{"compound": "CrRe₂O₉", "space_group": "P4/mmm", "method": "MACE-MPA-0 (machine-learned potential)", "cell volume per atom [A^3/atom]": 13.6}
{"compound": "HfMn", "space_group": "Pm3̄m", "method": "GGA-PBE", "cell volume per atom [A^3/atom]": 15.9}
{"compound": "ScAuGe", "space_group": "P4/nmm", "method": "PET-OMat-S (machine-learned potential)", "cell volume per atom [A^3/atom]": 22.2, "experiment": "ScAuGe (P63mc): volume 18.34 Å³/atom (diffraction)"}
{"compound": "RbCaBr₂I", "space_group": "Pmma", "system": "uniaxial strain ε = -1.2% along [001]", "method": "PET-OMat-S+D3(BJ) (machine-learned potential)", "cell volume per atom [A^3/atom]": 38.8}
{"compound": "Cu2ScGaO4", "space_group": "P-3m1", "system": "at 3 GPa", "method": "MACE-MPA-0 (machine-learned potential)", "cell volume per atom [A^3/atom]": 12.1}
{"compound": "Li₃In₂", "space_group": "R3̄m", "method": "PET-OMat-S (machine-learned potential)", "cell volume per atom [A^3/atom]": 19.0, "experiment": "volume 19.18 Å³/atom (diffraction)"}
{"compound": "CoPt3Ni4Si8", "space_group": "Cm", "method": "r2SCAN+rVV10", "cell volume per atom [A^3/atom]": 13.0}
{"compound": "FePb2TaO6", "space_group": "Fm-3m", "system": "+2% biaxial strain in the (111) plane", "method": "PET-OMat-S (machine-learned potential)", "cell volume per atom [A^3/atom]": 13.2}
{"compound": "PbGe₉", "space_group": "Imm2", "system": "uniaxial strain ε = -3% along [100]", "method": "GGA-PBEsol", "cell volume per atom [A^3/atom]": 25.1}
{"compound": "KAsCO", "space_group": "R3m", "method": "SCAN", "cell volume per atom [A^3/atom]": 26.9}
{"compound": "Co", "space_group": "Fm3̄m", "system": "magnetic ordering: ferromagnetic", "method": "PW91", "cell volume per atom [A^3/atom]": 10.9, "experiment": "Co (Fm-3m): volume 11.13 Å³/atom (291 K, diffraction)"}
{"compound": "Sr6SnPbO2", "space_group": "I4/mmm", "method": "PET-MAD-S 1.6 (machine-learned potential)", "cell volume per atom [A^3/atom]": 27.5}
{"compound": "Co3Sn3Si", "space_group": "Cm", "system": "-1% biaxial strain in the (001) plane", "method": "LDA", "cell volume per atom [A^3/atom]": 15.9}
{"compound": "Li₆CdIn₅", "space_group": "P3m1", "system": "-1.6% equibiaxial strain in (0001)", "method": "MACE-MPA-0 (machine-learned potential)", "cell volume per atom [A^3/atom]": 19.3}
{"compound": "V₂GeSn", "space_group": "R3m", "method": "GGA-PBEsol", "cell volume per atom [A^3/atom]": 18.6}
{"compound": "SnSeTe", "space_group": "P3m1", "system": "under 2 GPa pressure", "method": "LDA", "cell volume per atom [A^3/atom]": 26.2}